DFT results

Crystal, Symmetry, System, Method, Remark, Result, observed
rock-salt gallium mononitride, -, -0.8% uniaxial strain parallel to [111], HSE06@PBE, -, calculated smallest direct gap 3.436 eV, "unstrained GaN (P63mc): band gap 3.3 eV (0 K, direct)"
MgTaReZn, F-43m, -, DFT (PBEsol), -, density of states within about 0.2 eV of the Fermi level 0.491 states/eV per atom; mean Fermi velocity 5.595 10⁵ m/s, -
LiNbO3-type magnesium metasilicate, -, "(0001) plane strained biaxially by +2.4%, remaining dimensions unchanged", PBE0@PBE, -, calculated band gap 6.92 eV, "unstrained MgSiO3 (enstatite, Pbca): band gap 8.8 eV (300 K, normal-incidence specular reflectance)"
SrPbZr2O6, I-42m, -, revTPSS, doubtful, hole mass (harmonic mean over directions) 1.710 m_e, -
RuCo4Si10, C2/m, -, PET-OMat-S (machine-learned potential), -, shear modulus (Hill average) 60.98 GPa; Young's modulus (Hill average) 162.0 GPa; Poisson's ratio (Hill average) 0.328; longitudinal speed of sound in a polycrystal 6.783 km/s; transverse speed of sound in a polycrystal 3.432 km/s; elastic Debye temperature 484.6 K, -
Hf3S4Se2, P3m1, -, PBE+D3(BJ), -, density 6.764 g/cm³; mean distance to the nearest neighbour 2.565 Å; lattice constant a 3.637 Å; lattice constant c 17.60 Å, -
Sc6Y2CN, Fm-3m, -, DFT (PBE), without LO-TO splitting, top optical phonon 299 cm⁻¹, -
hafnium(IV) selenide, Pa-3, -, PBE+D3(BJ), -, volume 23.3 Å³ per atom, -
AlB3N4, C2/m, -, HSE06@PBE, -, calculated smallest direct gap 4.478 eV, -
Al5P3As2, I-4m2, -, DFT (PBE), -, lowest optical phonon at the zone centre (negative if imaginary) 82.25 cm⁻¹; mean electronic relative permittivity 8.692; long-wavelength refractive index (mean over directions) 2.948, -
In2Al4N3Sb3, P3m1, -, r2SCAN meta-GGA, -, density of states within about 0.4 eV of the Fermi level 0.259 states/eV per atom, -
YTaO4, C2/m, -, MACE-MPA-0 (machine-learned potential), -, volume 15.7 Å³ per atom, YTaO4 (P2/c): volume 12.25 Å³/atom (diffraction)